First-principles data

formula; symmetry; method; result; experiment
PrCuIn; No. 189; r2SCAN meta-GGA; "mean Bader charge on praseodymium atoms 1.35 e; mean Bader charge on copper atoms -0.88 e; mean Bader charge on indium atoms -0.47 e"; -
Li6U2ZrN6; P-31m; r2SCAN meta-GGA; "mean Bader charge on lithium atoms 0.85 e; mean Bader charge on uranium atoms 2.11 e; mean Bader charge on zirconium atoms 2.21 e; mean Bader charge on nitrogen atoms -1.93 e"; -
Y₂TaNbGe₂; No. 115; r2SCAN meta-GGA; "CIELAB lightness L* 74; CIELAB red-green coordinate a* 2; b* value -3; chroma in the CIE L*a*b* colour space 4"; -
Y3Pd2Al4; C2/m; r2SCAN meta-GGA; "first-neighbor distance r(Pd–Al) 2.59 Å; first-neighbor distance r(Y–Al) 2.97 Å; first-neighbor distance r(Y–Pd) 2.99 Å"; -
KNi₂In₉; No. 191; r2SCAN meta-GGA; atomic volume 23.9 A^3/atom; volume 23.64 Å³/atom (293 K, diffraction)
Ag₃FeF₈; No. 1; HSE06 hybrid DFT; calculated E_gap 0.90 eV; -
RbFeSe₂; No. 15; r2SCAN+rVV10 shifted to the HSE06 gap; "refractive index at 589 nm for light polarized along b 2.55; index of refraction at 35° to the a-axis for a wavelength of 589 nm 2.65; 589 nm refractive index for polarization 12° off the c-axis 2.97"; -
La₂ScAu₃Ge₄; No. 115; r2SCAN meta-GGA; "unscreened Drude plasma energy 2.58 eV; lowest unscreened intraband plasma energy over electric-field directions 1.06 eV; energy of the lowest plasmon mode 13.22 eV; solar absorptance αs (opaque) 46 %; daylight transmittance of a 10 nm film 21 %; bandwidth of hyperbolic dispersion 0.00 eV"; -